Computed values

Task: estimate the MACE-MPA-0 (machine-learned potential) result for Ti2CrMoAl12 (space group P4/mmm) (+2.25% uniaxial strain along [100]).
Answer: cell volume per atom 15.1 Å3/atom

Task: estimate the MACE-MPA-0 (machine-learned potential) result for ordered W0.5Mo0.5 (space group Ama2) (biaxial ε∥ = +0.8%, (010) plane).
Answer: cell volume per atom 16.1 Å3/atom

Task: estimate the r2SCAN+D3(BJ) result for WMoS2Se2 (space group P-6m2) (biaxial ε∥ = -1%, (0001) plane).
Answer: cell volume per atom 18.8 Å3/atom

Q: What does PBEsol give for Na2HgGeO4 (space group Pmm2)?
A: The cell volume per atom is 11.9 Å3/atom.

Q: What does PBEsol give for Ge4TeSe3 (space group R3m) (at 4 GPa)?
A: The cell volume per atom is 21.4 Å3/atom.

Task: estimate the PET-OMat-S (machine-learned potential) result for SnCu3O4 (space group P3m1).
Answer: cell volume per atom 13.5 Å3/atom

Task: estimate the r2SCAN result for PbBi2RuO6 (space group Pmm2) (under 12 GPa pressure).
Answer: cell volume per atom 13.9 Å3/atom

Q: What does LDA give for CdZnSeTe (space group Pmm2)?
A: The cell volume per atom is 26.7 Å3/atom.

Q: What does PET-OMAD-S (machine-learned potential) give for CuIn5Se8 (space group P-42m) (+1% biaxial strain in the (001) plane)?
A: The cell volume per atom is 27.4 Å3/atom.

Q: What does PBE give for HfTiMo2C4 (space group C2/m) (-3% [010] uniaxial strain)?
A: The cell volume per atom is 10.7 Å3/atom.

Q: What does PBEsol give for In2SbAs (space group P-4m2)?
A: The cell volume per atom is 31.1 Å3/atom.

Q: What does MACE-MPA-0 (machine-learned potential) give for yttrium niobate (YNbO4) (space group P21) (biaxial ε∥ = -2.4%, (100) plane)?
A: The cell volume per atom is 12.1 Å3/atom.
When unstrained YNbO4 (C2/c) is measured, the volume is 12.36 Å³/atom (diffraction).

Task: estimate the PBEsol result for sodium bismuth sulfide (NaBiS2) (space group R-3m) (biaxial ε∥ = +1.5%, (0001) plane).
Answer: cell volume per atom 23.8 Å3/atom

Q: What does PBE+D3(BJ) give for orthorhombic MgSiN2 (space group Pna21) (+1.2% biaxial strain in the (010) plane)?
A: The cell volume per atom is 10.7 Å3/atom.

Q: What does PBE give for Cd8S4Se3Te (space group Pm) (+1% [001] uniaxial strain)?
A: The cell volume per atom is 28.7 Å3/atom.

Task: estimate the PBEsol result for zinc-blende HgSe (space group F-43m) (at 1 GPa).
Answer: cell volume per atom 28.3 Å3/atom
When HgSe (F-43m) at ambient pressure is measured, the volume is 28.07 Å³/atom (diffraction).

Q: What does PBEsol give for ordered Mg0.5Hg0.5Se (space group P-4m2)?
A: The cell volume per atom is 27.4 Å3/atom.

Q: What does PBE give for Nd2Mn3Ge3Si2 (space group Ibam)?
A: The cell volume per atom is 17.4 Å3/atom.

Q: What does SevenNet-0 (machine-learned potential) give for TiCrC (space group P3m1)?
A: The cell volume per atom is 11.5 Å3/atom.

Q: What does WC give for Cu2CN2 (space group I4/mmm)?
A: The cell volume per atom is 12.0 Å3/atom.

Q: What does PET-OMAD-S (machine-learned potential) give for ordered InP0.25As0.75 (space group R3m)?
A: The cell volume per atom is 27.5 Å3/atom.

Task: estimate the PET-OMat-S+D3(BJ) (machine-learned potential) result for Sn2SiGeO8 (space group Pmmm) (biaxial ε∥ = +0.5%, (001) plane).
Answer: cell volume per atom 10.8 Å3/atom

Q: What does revPBE+D3 give for ordered Cd0.5Zn0.5Te (space group P-4m2)?
A: The cell volume per atom is 31.9 Å3/atom.

Q: What does LDA give for Ca2OS (space group P-4m2)?
A: The cell volume per atom is 16.8 Å3/atom.

Q: What does GFN1-xTB (tight binding) give for PbGe2Si7 (space group R3m)?
A: The cell volume per atom is 24.1 Å3/atom.

Task: estimate the MEAM (force field) result for Cu (space group Fm-3m) (at 4 GPa).
Answer: cell volume per atom 11.5 Å3/atom
As measured, Cu (Fm-3m) at ambient pressure has a volume of 11.81 Å³/atom (diffraction).

Q: What does optB86b-vdW give for Li2Sn (space group Fm-3m)?
A: The cell volume per atom is 23.4 Å3/atom.

Task: estimate the PBEsol result for YSc2In2N5 (space group P-1).
Answer: cell volume per atom 12.4 Å3/atom

Q: What does revPBE give for Li2ScAlO4 (space group P-3m1)?
A: The cell volume per atom is 11.7 Å3/atom.

Task: estimate the PBEsol result for cubic perovskite SrTaO3.
Answer: cell volume per atom 13.0 Å3/atom

Q: What does r2SCAN give for Ba2Ag2CS (space group P-6m2)?
A: The cell volume per atom is 23.9 Å3/atom.

Q: What does PBE+D3(BJ) give for TaWS2Se2 (space group P-6m2)?
A: The cell volume per atom is 19.3 Å3/atom.